Simulation summary

1. Co5Pd4Ni [P3m1], uniaxial strain ε = -2% along [1-100]: PBEsol (remark: doubtful) average DOS within approximately ±0.2 eV of the Fermi level 0.993 states/eV per atom, electron spin polarization in an energy window around EF -66.28 %, E_strained − E_unstrained 4.142 meV per atom
2. AuNiF6 [P-3]: r2SCAN crystal density 6.100 g/cm^3, mean distance to the closest neighbouring atom 1.943 Å, cell length a 4.951 Å, lattice parameter c 14.22 Å
3. HfFeCo4 [F-43m]: r2SCAN total magnetic moment per atom 1.46 Bohr magnetons per atom
4. ordered PbSn3Se3.5S0.5 [Cm]: HSE06 calculated band-gap energy 0.88 eV
5. TiFe6Ge4Si2 [P6/mmm], -1.5% uniaxial strain along [1-100]: r2SCAN (remark: doubtful: the run may have ended in a false, metastable or unconverged electronic or spin state) average DOS within approximately ±0.4 eV of the Fermi level 0.550 states/eV per atom, largest local magnetic moment (spin contribution) 2.350 μ_B
6. ordered PbSe0.6Te0.4 [C2/m], under an applied pressure of 1.5 GPa: B1WC calculated direct gap Eg,dir 0.991 eV
7. RePd5 [Cmmm], (001)-plane biaxial strain: -1.2%: PBEsol cell volume per atom 14.3 A^3/atom
8. Lu2ZnGe2 [Immm]: HSE06 θD from elastic constants 285.0 K
9. LaAg2Zn [C2/c]: AM05 (remark: doubtful: it includes the strain energy of another functional's geometry) formation energy from the elements -0.23 eV per atom
10. CoNiCu5 [Cm]: r2SCAN formation energy from the elements 0.09 eV per atom
11. Sr3Ca3As4N2 [P-62m]: PET-OMAD-S+D3(BJ) (machine-learned potential) lowest optical-branch frequency at the BZ center (negative for an imaginary mode) 72.22 1/cm
12. Cr3Pt13 [Amm2]: PET-OMat-S (machine-learned potential) (remark: not the ground state) polycrystalline shear modulus in the Voigt-Reuss-Hill approximation 77.83 GPa, modulus of elasticity (Hill average) 207.4 GPa, Poisson's ratio νH in the Hill approximation 0.333, longitudinal sound speed in the polycrystalline material 4.092 km/s, aggregate shear-wave velocity VS 2.050 km/s, θD from elastic constants 277.1 K
13. HfRhGa [P-62m]: AM05 formation energy from the elements -0.84 eV per atom
14. ordered Ga0.625Al0.375Se0.625S0.375 [P3m1]: HSE06+D3 cell volume per atom 24.0 A^3/atom
15. Sc6GeTe3Se2 [C2/m]: PBEsol cell volume per atom 22.1 A^3/atom
16. LaRhH6 [R-3m]: MACE-MPA-0 (machine-learned potential) incompressibility 69 GPa
17. TiPtS4 [P2/m]: r²SCAN+rVV10 (remark: doubtful: it includes the strain energy of another functional's geometry) formation energy from the elements -0.97 eV per atom
18. Pt5SnSb [P4/mmm], under an applied pressure of 3 GPa: OFR2 cell volume per atom 17.2 A^3/atom
19. Al4BAs5 [I-4m2]: PET-OMAD-S (machine-learned potential) cell volume per atom 20.9 A^3/atom
20. BaAuCdGe2 [I-4m2]: RPA@r²SCAN formation energy from the elements -0.42 eV per atom
21. V15Mn [Cmmm]: PBEsol cell volume per atom 12.7 A^3/atom
22. Se [R-3m], under an applied pressure of 4 GPa: PET-OMat-S+D3(BJ) (machine-learned potential) cell volume per atom 21.6 A^3/atom; vs measured: Se (P21/c) at ambient pressure: volume 28.47 Å³/atom (173 K, diffraction)
23. Nb4Co3Ni [Amm2]: PBEsol calculated band-gap energy 0.00 eV
24. YMoN3 [Ama2]: PBEsol directionally averaged hole effective mass (harmonic mean) 0.823 m_e, median energy of optical transitions 4.618 eV
25. C5H11NO2 [P21/c]: HSE06+D3(BJ) calculated direct gap Eg,dir 7.255 eV
26. La4CuIn3 [P4/mmm]: PBEsol formation energy from the elements -0.42 eV per atom
27. MgMn2O4 [Fd-3m], in the MgNi2O4 lattice: LDA total magnetic moment per atom 0.57 Bohr magnetons per atom; vs measured: unstrained MgMn2O4 (phase not stated): saturation moment per atom 0.029 μB (4.2 K, approximate)
28. ScAgSe2 [C2/m]: sX-LDA calculated band-gap energy 1.94 eV
29. C15Bi2O15W3 [P-1], at 0.5 GPa: r²SCAN+rVV10 lowest optical-branch frequency at the BZ center (negative for an imaginary mode) 17.65 1/cm
30. Cr5Si [Cmmm]: SevenNet-l3i5 (machine-learned potential) formation energy from the elements -0.16 eV per atom
31. VRh [P4/mmm]: PBEsol cell volume per atom 13.2 A^3/atom; vs measured: volume 13.58 Å³/atom (diffraction)
32. Sc8SnP6 [R-3], under an applied pressure of 1.5 GPa: r2SCAN calculated band-gap energy 0.00 eV